DFT results

Q: What does mTASK give for an ultrathin sheet of ZrTeSe4 [P2/m] (thickness 1 layer)?
A: The computed smallest direct gap is 1.604 eV.

Task: estimate the HSE03 result for ordered In0.75Al0.25Sb [P3m1].
Answer: computed smallest direct gap 0.556 eV

Q: What does r²SCAN+rVV10 give for PtSe2 (platinum(IV) selenide) [R-3m]?
A: The computed smallest direct gap is 0.732 eV.

Q: What does HISS give for the (010) face of silver copper oxide AgCuO2 [P21/c] (6.5 Å slab)?
A: The computed smallest direct gap is 0.937 eV.

Q: What does PBE0@PBE give for the (111) face of vacancy-ordered double perovskite cesium hexabromostannate(IV) (6.2 Å slab)?
A: The computed smallest direct gap is 3.696 eV.

Q: What does HSE06+D3(BJ) give for an ultrathin sheet of ordered WSe1.5Te0.5 [P2/m] (thickness 1 layer)?
A: The computed smallest direct gap is 1.882 eV and the hole mass (harmonic mean over directions) is 0.406 m_e.

Task: estimate the sX-LDA result for Cd4ZnS4Se [R3m].
Answer: computed smallest direct gap 1.740 eV

Q: What does HSE give for the (100) surface of SrCaTe4 [P4/nbm] (6.8 Å film)?
A: The computed smallest direct gap is 2.099 eV.

Task: estimate the AM05 result for NaCuBrI(11-20) [P3m1] (6.5 Å slab).
Answer: computed smallest direct gap 2.591 eV

Task: estimate the HSE result for RbHgF2Br [P21/m].
Answer: computed smallest direct gap 3.737 eV

Q: What does GGA-PBEsol give for the (100) surface of Mg2Cd2ZnS5 [Imm2] (8.0 Å film)?
A: The computed smallest direct gap is 2.242 eV.

Q: What does HSE give for ZrNbO4 [C2/m]?
A: The computed smallest direct gap is 1.358 eV.

Task: estimate the mTASK result for the (010) face of ZnTiO3 (zinc metatitanate) [Cmc21] (20.5 Å slab).
Answer: computed smallest direct gap 3.344 eV
As measured, bulk ZnTiO3 (R-3) has a band gap of 3.1 eV.

Task: estimate the HSE12+SOC result for the (100) face of tin germanide SnGe2 [I-4m2] (4.2 Å slab, dangling bonds saturated with H).
Answer: computed smallest direct gap 2.011 eV

Task: estimate the BEEF-vdW result for the (11-20) face of strontium indium nitride SrIn2N2 [P63/mmc] (3.5 Å slab).
Answer: computed smallest direct gap 0.538 eV

Task: estimate the HSE12 result for the (100) surface of SrSbO2Cl [Cmcm] (8.5 Å film).
Answer: computed smallest direct gap 3.119 eV

Task: estimate the PBEsol+U result for α-uranic oxide(10-10) [P-3m1] (13.0 Å slab).
Answer: computed smallest direct gap 2.137 eV
Experimentally, bulk UO3 (P21) has a band gap of 2.17 eV (experimental value quoted from Idriss).

Task: estimate the HSE result for SrGaSiH(11-20) [P3m1] (8.3 Å slab).
Answer: computed smallest direct gap 1.131 eV

Q: What does r²SCAN+rVV10+SOC give for the zirconium platinum selenide ZrPtSe4 [C2/m]?
A: The computed smallest direct gap is 0.628 eV.

Q: What does HSE give for ordered BaCd0.5Zn0.5OS(11-20) [P3m1] (4.1 Å slab)?
A: The computed smallest direct gap is 3.538 eV.

Task: estimate the HSE result for α-gallium(III) fluoride(10-10) (7.2 Å slab).
Answer: computed smallest direct gap 6.561 eV
Experimentally, bulk GaF3 (rhombohedral, R-3c) has a band gap of 9.6 eV.

Q: What does HSE give for a film with its surfaces parallel to the (11-20) planes of In4NP3 (around 10 Å in thickness)?
A: The computed smallest direct gap is 1.290 eV.

Q: What does HSEsol give for the (010) face of LiP (lithium monophosphide) [P21/c] (4.9 Å slab)?
A: The computed smallest direct gap is 0.483 eV.

Q: What does DFT-LDA give for a (10-10) film of CsBr (about 13 Å thick)?
A: The computed smallest direct gap is 4.050 eV.

Task: estimate the HSE06+D3 result for a sheet of Pt2S3Se [P2/m] (1 layer).
Answer: computed smallest direct gap 2.483 eV

Q: What does HSE give for ordered Cd0.5Zn0.5S0.5Se0.5(010) [Pm] (6.0 Å slab)?
A: The computed smallest direct gap is 3.075 eV.
Experiment gives Cd0.5Zn0.5S0.5Se0.5 (wurtzite, P63mc) a band gap of 2.43 eV (film, 300 K, optical transmission).

Q: What does GGA-PBEsol give for BaAg2SnS2Se2 [C2] (remark: doubtful: the gap is so narrow that the bands may be crossed or inverted)?
A: The computed smallest direct gap is 0.364 eV.

Q: What does LAK give for the (010) surface of In2AlAs3 [Imm2] (18.9 Å film)?
A: The computed smallest direct gap is 1.444 eV.

Task: estimate the HSE result for the (110) surface of Sb2Te3 [Fdd2] (9.5 Å film).
Answer: computed smallest direct gap 1.162 eV

Task: estimate the HISS result for In2ZrI6 [R-3].
Answer: computed smallest direct gap 2.255 eV

Task: estimate the HSE result for the (010) face of TlI3 (thallous triiodide) [Pnma] (6.2 Å slab).
Answer: computed smallest direct gap 2.798 eV

Task: estimate the HISS result for an ultrathin sheet of tin gold fluoride SnAu2F8 [P-1] (2-layer slab).
Answer: computed smallest direct gap 3.936 eV